{"formula": "C2HgN2S2", "sg": "Cmce", "xc": "rev-vdW-DF2", "computed smallest direct gap [eV]": 1.789}
{"formula": "CH6BF4N3", "sg": "R3m", "case": "under 3 GPa pressure", "experiment": "CH6BF4N3 (R3m) at ambient pressure: optical gap = 6.42 eV (UV transmission cut-off edge)", "xc": "r²SCAN", "computed band gap [eV]": 6.22}
{"formula": "ZnAg2Ba2O2S2", "sg": "I4/mmm", "xc": "r²SCAN+D3(BJ)", "electron effective mass [m_e]": 0.22}
{"formula": "Al5In2P5Sb2", "sg": "R3m", "case": "at the lattice parameters of In2Al5P5As2", "xc": "HSE06", "computed band gap [eV]": 0.57}
{"formula": "Pd5SrGe2", "sg": "Immm", "case": "under 9 GPa pressure", "xc": "TASK", "density of states within about 0.2 eV of the Fermi level [states/eV per atom]": 0.353}
{"formula": "Pt2TiY", "sg": "P4/mmm", "xc": "PBEsol", "bulk modulus [GPa]": 149}
{"formula": "GaAuClBr3", "sg": "P1", "xc": "HSE06", "computed band gap [eV]": 3.64}
{"formula": "CrMoV2N4", "sg": "P-6m2", "xc": "PBEsol", "formation energy [eV/atom]": -0.95}
{"formula": "Ti2ZrRuN4", "sg": "P-6m2", "case": "at 9 GPa", "xc": "PBEsol", "density of states within about 0.2 eV of the Fermi level [states/eV per atom]": 0.623}
{"formula": "C8H2I4O4", "sg": "C2/m", "xc": "vdW-DF2", "remark": "doubtful", "electron effective mass [m_e]": 1.01}
{"formula": "Hf2C", "sg": "P-3m1", "case": "at the lattice parameters of Nb2C", "xc": "LDA", "density of states within about 0.2 eV of the Fermi level [states/eV per atom]": 0.548, "mean Fermi velocity [10⁵ m/s]": 3.400}
{"formula": "Hf3TeS5", "sg": "P31m", "xc": "HSE06+D3(BJ)", "computed smallest direct gap [eV]": 1.991}
{"formula": "Cd2ZnRh4Fe", "sg": "P4/mmm", "xc": "PBEsol", "remark": "not the ground state", "density of states within about 0.2 eV of the Fermi level [states/eV per atom]": 0.721, "spin polarisation near the Fermi level [%]": 8.65, "largest spin moment on one atom [μB]": 3.202, "magnetocrystalline anisotropy (positive for an easy axis) [meV/atom]": -0.038, "magnetocrystalline anisotropy per volume (positive for an easy axis) [MJ/m³]": -0.421, "orbital moment of the most magnetic element [μB]": 0.081}
{"formula": "Co21Mn2B6", "sg": "Fm-3m", "xc": "LDA", "density of states within about 0.4 eV of the Fermi level [states/eV per atom]": 1.334, "spin polarisation near the Fermi level [%]": -7.67, "largest spin moment on one atom [μB]": 1.917}
{"formula": "ZrCaSeO6", "sg": "P312", "xc": "M06", "computed band gap [eV]": 4.73}
{"formula": "In2Te3", "sg": "P3m1", "experiment": "In2Te3 (F-43m): volume = 35.18 Å³/atom (diffraction)", "xc": "r²SCAN+D3(BJ)", "volume [Å³/atom]": 36.8}
{"formula": "PbTe", "sg": "P63/mmc", "case": "ε_[0001] = -1%, uniaxial", "experiment": "unstrained PbTe (Fm-3m): refractive index = 5.63 (high-frequency optical limit)", "xc": "HSE06", "onset of strong absorption (10 per μm) [eV]": 1.913, "reflectance at 589 nm [%]": 51.90, "refractive index at 589 nm": 5.937, "extinction coefficient at 589 nm": 1.118, "refractive index at 193 nm": 0.826, "extinction coefficient at 193 nm": 2.216}
{"formula": "CoGaAl2", "sg": "Cmcm", "case": "-2% biaxial strain in the (010) plane", "xc": "PBEsol", "computed band gap [eV]": 0.00}
{"formula": "NbSc2Sb", "sg": "Ama2", "xc": "PET-OMAD-S (machine-learned potential)", "bulk modulus [GPa]": 88}
{"formula": "Zn3MgCd2S6", "sg": "Pm", "xc": "r²SCAN", "lattice constant a [Å]": 6.842, "lattice constant b [Å]": 3.945, "lattice constant c [Å]": 10.02, "density [g/cm³]": 4.020, "mean distance to the nearest neighbour [Å]": 2.384, "β of the conventional cell [°]": 103.1}
{"formula": "C7H6N2", "sg": "P21", "case": "at 1 GPa", "xc": "HSE06+D3", "longest distance from N to its first shell of neighbours [Å]": 1.344, "change in volume [%]": -6.629}
{"formula": "IrBa4S6", "sg": "R-3c", "xc": "PBEsol", "computed band gap [eV]": 0.00}
{"formula": "Cr2Sr3N8", "sg": "R-3m", "case": "at the lattice parameters of Sr3Cr2O8", "xc": "r²SCAN", "magnetic moment [μB/atom]": 0.46}
{"formula": "CoCuIn", "sg": "I4mm", "case": "at 12 GPa", "xc": "r²SCAN", "lattice constant a [Å]": 2.970, "lattice constant c [Å]": 8.778, "density [g/cm³]": 10.18, "mean distance to the nearest neighbour [Å]": 2.497, "shortest distance from Cu to its first shell of neighbours [Å]": 2.444, "longest distance from Cu to its first shell of neighbours [Å]": 3.139}